We ran GGA-PBEsol on aluminum nitride (AlN) (pressure: 4 GPa) and found that its computed band gap is 4.27 eV. In the lab, AlN (adamantine, P63mc) at ambient pressure shows a band gap of 6.2 eV (300 K).
When silicon carbide (SiC) [P3m1] (pressure: 7.5 GPa) is calculated with PET-MAD-S 1.6 (machine-learned potential), the isotropic average of the lattice thermal conductivity tensor at room temperature is 505.0 W m⁻¹ K⁻¹, the 300 K lattice thermal conductivity (LTC) transverse to the c axis is 534.8 W m⁻¹ K⁻¹, the lattice thermal conductivity κ_L along c at room temperature is 445.5 W m⁻¹ K⁻¹ and the isotopically pure lattice thermal conductivity κ_pure at room temperature, averaged over x, y and z is 564.8 W m⁻¹ K⁻¹. In the lab, SiC (4H, P63mc) at ambient pressure shows a thermal conductivity of 345 W/(m K) (single crystal, along c, 300 K, semi-insulating). In the lab, SiC (α, P63mc) at ambient pressure shows a thermal conductivity of 490 W/(m K) (300 K) and a thermal conductivity of 490 W/(m K) (in the basal plane).
When antifluorite Li2Se [Fm-3m] (+0.5% biaxial strain in the (001) plane) is calculated with SevenNet-0 (machine-learned potential), the cell volume per atom is 18.7 Å3/atom. Experiment gives unstrained Li2Se (Fm-3m) a volume of 18.05 Å³/atom (diffraction).
When TiW2 [P-3m1] is calculated with EAM (force field), the elastic tensor component C44 is 80.73 GPa, the VRH Poisson's ratio is 0.285, the polycrystalline longitudinal sound velocity is 4.881 km/s, the aggregate shear-wave velocity V_S is 2.675 km/s and the Debye temperature Θ_D from the average sound velocity is 347.8 K.
We ran GGA-PBEsol on Y2CdHg [P4/mmm] and found that its K_0 is 69 GPa.
We ran r2SCAN+SOC on galena (lead sulfide) (Pmmn before relaxation) and found that its cell volume per atom is 26.3 Å3/atom. Experiment gives PbS (Fm-3m) a volume of 25.98 Å³/atom (200 K, diffraction).
We ran r²SCAN on Ag2 Au1 Sb1 [P3m1] (remark: doubtful) and found that its average v_F is 11.44 10⁵ m/s.
When half-Heusler HfPtGe (uniaxial strain ε = +2.4% along [001]) is calculated with AM05, the computed band gap is 1.09 eV.
When yttrium monoselenide (YSe) [Fm-3m] (at the lattice parameters of YS) is calculated with r²SCAN (remark: without LO-TO splitting), the highest phonon wavenumber at q = 0 (without LO–TO splitting) is 258 cm^-1.
When Mg4AgAu3 [Im-3m] is calculated with PET-OMAD-S (machine-learned potential), the aggregate shear-wave velocity V_S is 1.813 km/s and the Debye temperature Θ_D from the average sound velocity is 233.9 K.
We ran LDA (VWN) on 2H-copper indium oxide [P63/mmc] and found that its computed E_g (direct) is 0.682 eV.
When B1 barium sulfide is calculated with HSE06@PBE, the computed band gap is 3.03 eV. As measured, it has a band gap of 3.81 eV (NaCl structure, 2 K, indirect, X-Gamma).
When As1 Ga3 N2 [I-4m2] is calculated with GGA-PBEsol, the elastic tensor component C33 is 158.6 GPa, the elastic tensor component C44 is 76.00 GPa, the VRH Poisson's ratio is 0.306, the empirically estimated Vickers hardness is 8.523 GPa, the polycrystalline longitudinal sound velocity is 5.833 km/s and the aggregate shear-wave velocity V_S is 3.083 km/s.
We ran GFN1-xTB (tight binding) on gallium phosphide (GaP) (biaxially strained by -2.25% in the (001) plane) and found that its strain energy per atom is 8.005 meV atom⁻¹ and its mean in-plane stress (negative in compression) is -2.615 GPa.
When Al2 C2 Mo3 Ti1 [P3m1] is calculated with BLYP, the near-Fermi-level density of states (DOS, window half-width ≈ 0.2 eV) is 0.380 states/eV per atom.
We ran PET-MAD-S 1.6 (machine-learned potential) on indium phosphide (InP) and found that its isotropic average of the lattice thermal conductivity tensor at room temperature is 71.75 W m⁻¹ K⁻¹ and its isotopically pure lattice thermal conductivity κ_pure at room temperature, averaged over x, y and z is 72.44 W m⁻¹ K⁻¹. In the lab, InP (F-43m) shows a thermal conductivity of 70 W/(m K) (zincblende, 298 K).
We ran LDA on ordered Ba0.25Sr0.75S [Pm-3m] and found that its computed band gap is 2.06 eV.
When zinc-blende GaAs [F-43m] (at 6 GPa) is calculated with GGA-PBEsol, the polycrystalline shear modulus in the Voigt-Reuss-Hill approximation is 45.20 GPa, the modulus of elasticity (Hill average) is 117.3 GPa, the elastic tensor component C11 is 136.9 GPa, the elastic tensor component C12 is 76.79 GPa and the elastic tensor component C44 is 59.45 GPa. Experiment gives GaAs (F-43m) at ambient pressure a shear modulus of 46.6 GPa, a Young's modulus of 117 GPa and a C11 of 118.8 GPa (single crystal, 298 K, adiabatic). Experiment gives GaAs (zinc blende, F-43m) at ambient pressure a C44 of 59.4 GPa. Experiment gives GaAs (zincblende, F-43m) at ambient pressure a C12 of 53.5 GPa.
We ran GGA-PBEsol on rubidium (Rb) [Fm-3m] and found that its electron-phonon coupling constant λ is 0.139 and its electron mean free path at room temperature is 22.09 nm.
We ran GGA-PBEsol on wurtzite MgSe [P63mc] (+2% biaxial strain in the (0001) plane, other dimensions held) and found that its orientationally averaged effective hole mass (harmonic average) is 0.466 m_e, its strain energy per atom is 6.772 meV atom⁻¹ and its mean in-plane stress (negative in compression) is 2.043 GPa.
When yttrium platinum antimonide (YPtSb) [F-43m] is calculated with PET-OMAD-S (machine-learned potential), the K_0 is 105 GPa.
We ran GGA-PBEsol on L12 LiAl3 and found that its K_0 is 67 GPa.
When As4 Cd1 Li4 Zn3 [P-43m] is calculated with PET-OMAD-S (machine-learned potential), the cell volume per atom is 17.7 Å3/atom.
We ran GGA-PBEsol on Ta4AsP3 [C2] and found that its ρ is 11.67 g/cc, its avg. NN distance r_NN is 2.519 Å, its unit-cell parameter a is 4.727 Å, its b is 11.35 Å, its c is 4.729 Å and its angle between the a and c axes of the conventional cell is 90.35 degrees.
We ran WC on fluorite-type AuGa2 (pressure: 2.5 GPa) and found that its cell volume per atom is 18.5 Å3/atom. In the lab, AuGa2 (Fm-3m) at ambient pressure shows a volume of 18.57 Å³/atom (diffraction).
When wurtzite CdS [P63mc] (at 1.5 GPa) is calculated with LDA, the cell volume per atom is 23.3 Å3/atom. Measurements on CdS (P63mc) at ambient pressure find a volume of 25.12 Å³/atom (diffraction).
When CuAl2-type Ta2Ni [I4/mcm] is calculated with GGA-PBEsol, the near-Fermi-level density of states (DOS, window half-width ≈ 0.2 eV) is 0.986 states/eV per atom, the Drude plasma energy ħω_p averaged over directions is 3.950 eV, the basal-plane Drude plasma energy ħω_p is 3.712 eV, the c-axis unscreened plasma energy is 4.387 eV, the direction-averaged ρλ is 10.03 10⁻¹⁶ Ω m² and the product of resistivity and electron mean free path in the ab plane is 11.20 10⁻¹⁶ Ω m².
When B2 ScAg [Pm-3m] is calculated with GGA-PBEsol, the electrical resistivity at 300 K is 21.4 μΩ-cm.
When iridium (Ir) (strained +3.6% in shear between [001] and [110]) is calculated with MEAM (force field), the strain energy per atom is 15.44 meV atom⁻¹ and the shearing stress (τ) is 9.714 GPa.
We ran GGA-PBEsol on Al2 N4 Sc1 Y1 [R-3m] and found that its orientationally averaged effective hole mass (harmonic average) is 0.458 m_e, its polycrystalline shear modulus in the Voigt-Reuss-Hill approximation is 127.9 GPa, its modulus of elasticity (Hill average) is 319.8 GPa, its elastic tensor component C11 is 403.1 GPa and its elastic tensor component C12 is 133.6 GPa.
We ran AM05 on CuInSe2 [I-42d] (on the lattice of CuInS2) and found that its computed band gap is 0.21 eV. In experiments on unstrained CuInSe2 (chalcopyrite, I-42d), the band gap is 1.05 eV (direct).
When α-beryllium sulfate (biaxially strained by -2% in the (001) plane) is calculated with GGA-PBEsol, the cell volume per atom is 11.5 Å3/atom. As measured, unstrained BeSO4 (I-4) has a volume of 11.59 Å³/atom (diffraction).